First-principles data

crystal & symmetry & case & theory & remark & electron affinity χ [eV] & measured \\
\hline
α-PtO2 & P-3m1 & sheet, 3 layers & vdW-DF-C09 & - & 5.82 & - \\
ordered Sn$_{0.8}$Ge$_{0.2}$Se$_{0.2}$Te$_{0.8}$ & R3m, No. 160 & (11$\bar{2}$0) face, 4.4 Å thick film & DFT-PBE & - & 3.82 & - \\
WSeTe & - & neutral selenium vacancy defect (VSe) in a sheet, 36-atom host supercell & DFT (r2SCAN) & doubtful & 4.27 & - \\
β-Ga$_{2}$O$_{3}$ & C2/m, No. 12 & (100) face, 17.9 Å thick film & PBEsol+D3 & - & 4.86 & electron affinity = 4 eV (single crystal, (100) face, photoemission spectroscopy) \\
SnMgO$_{2}$ & P4/nmm, No. 129 & (100) face, 6.2 Å thick film & DFT-PBE & - & 3.56 & - \\
ilmenite-type ZnGeO3 & R-3 & (11-20) surface, 10.0 Å film & DFT (r2SCAN) & doubtful: the cells may differ in a second way, such as a distortion that only some of them made, so their differences needn't come from the stated change & 5.06 & - \\
TaNbO5 & P21/m & (010) surface, 3.8 Å film & DFT-PBE & - & 3.89 & - \\
SnO$_{2}$ & P3$_{1}$21, No. 152 & (0001) face, 8.3 Å thick film & DFT-PBE & - & 5.49 & SnO2 (P42/mnm): electron affinity = 4.45 eV \\
Ga2TeSe & P63mc & sheet, 1 layer & PBE+D3(BJ) & doubtful & 4.17 & - \\
Cd3S2Se & Imm2 & (100) surface, 8.4 Å film & DFT (r2SCAN) & - & 4.19 & - \\
B$_{2}$O$_{3}$ & R$\bar{3}$c, No. 167 & isolated sheet, number of layers: 3 & DFT (r2SCAN) & - & 1.92 & - \\
Ga$_{2}$AlAs$_{2}$Sb & Imm2, No. 44 & (010) face, 8.3 Å thick film & PBEsol+D3(BJ) & - & 4.11 & - \\
WSSe & P$\bar{3}$m1, No. 164 & isolated sheet, layer number N = 1 & r2SCAN+rVV10 & doubtful & 3.33 & - \\
ordered WS$_{0.5}$Se$_{1.5}$ & C2/m, No. 12 & isolated sheet, layer number N = 1 & r2SCAN+D3(BJ) & doubtful & 3.54 & - \\
TiSnS$_{4}$ & Imma, No. 74 & (110) face, 10.2 Å thick film & rSCAN & - & 5.53 & - \\
SnSeS & P1, No. 1 & isolated sheet, number of layers: 2 & PBE+D3(BJ) & doubtful & 5.31 & - \\